DFT results

At the PET-OMat-S (machine-learned potential) level, orthorhombic BaSi2 (Pnma) (at 8 GPa) shows a volume per atom of 24.5 Å³ per atom. Measurements on BaSi2 (Pnma) at ambient pressure find a volume of 29.03 Å³/atom (diffraction).
At the MACE-MPA-0 (machine-learned potential) level, YTiZr6Cu4 (I4mm) shows a volume per atom of 19.6 Å³ per atom.
At the r²SCAN level, Cd4S2SeTe (P3m1) shows a volume per atom of 28.6 Å³ per atom.
At the GGA-PBEsol level, SrAgTeF (P4/nmm) shows a volume per atom of 21.8 Å³ per atom.
At the GGA-PBEsol level, LiSb3O4Br2 (Amm2, no. 38) shows a volume per atom of 17.2 Å³ per atom.
At the rVV10 level, MnPt2Al (Cmmm) (+2% biaxial strain in the (010) plane) (remark: not the ground state) shows a volume per atom of 15.3 Å³ per atom.
At the PET-OMAD-S (machine-learned potential) level, AgPbSeF (P4/nmm, no. 129) (-2% biaxial strain in the (001) plane) shows a volume per atom of 19.3 Å³ per atom.
According to r²SCAN, ordered Mg0.25Cd0.75Se (R3m, no. 160) has a volume per atom of 28.2 Å³ per atom.
At the GGA-PBEsol level, molybdenum (Mo) (Fm-3m, no. 225) shows a volume per atom of 15.6 Å³ per atom. As measured, Mo (Im-3m) has a volume of 15.58 Å³/atom (diffraction).
According to r²SCAN, CuBeSe2 (I-42d, no. 122) (-0.5% uniaxial strain along [110]) has a volume per atom of 18.7 Å³ per atom.
According to SevenNet-0 (machine-learned potential), antifluorite dipotassium oxide (Fm-3m, no. 225) has a volume per atom of 22.6 Å³ per atom. In the lab, K2O (Fm-3m) shows a volume of 22.22 Å³/atom (diffraction).
According to r²SCAN, MgSn2O3 (P3m1) has a volume per atom of 18.6 Å³ per atom.
According to HSE, Mg2IrRhZn4 (Amm2, no. 38) has a volume per atom of 16.6 Å³ per atom.
At the rVV10 level, C12O12Ru4S4 (I-43m, no. 217) shows a volume per atom of 16.0 Å³ per atom.
According to LDA, Cu2Te (C2/m) has a volume per atom of 17.7 Å³ per atom.
At the GFN1-xTB (tight binding) level, In2Al2BP5 (Cm) (-1.2% biaxial strain in the (010) plane) shows a volume per atom of 20.8 Å³ per atom.
According to BEEF-vdW, Hf3Mo2Se9Te (P3m1, no. 156) (at 2 GPa) has a volume per atom of 23.4 Å³ per atom.
At the SOGGA11 level, HfNb2WC3 (R3m) (at 3 GPa) shows a volume per atom of 12.5 Å³ per atom.
At the HSE level, Ba2TlNbO6 (R-3, no. 148) (+1.6% uniaxial strain along [0001]) shows a volume per atom of 14.9 Å³ per atom.
According to GGA-PBEsol, LiOsCl6 (R-3, no. 148) has a volume per atom of 21.9 Å³ per atom.
At the HSE level, Mg2CdZnTe4 (I-42m, no. 121) (+1% biaxial strain in the (001) plane) shows a volume per atom of 33.1 Å³ per atom.
According to PET-OMat-S (machine-learned potential), WRh2Al3 (P4/mmm, no. 123) has a volume per atom of 14.1 Å³ per atom.
According to HSE, Ti10ON (P-1, no. 2) (-1% uniaxial strain along [001]) has a volume per atom of 14.7 Å³ per atom.
According to r2SCAN+SOC, ScRhGa (Pnma, no. 62) has a volume per atom of 16.9 Å³ per atom.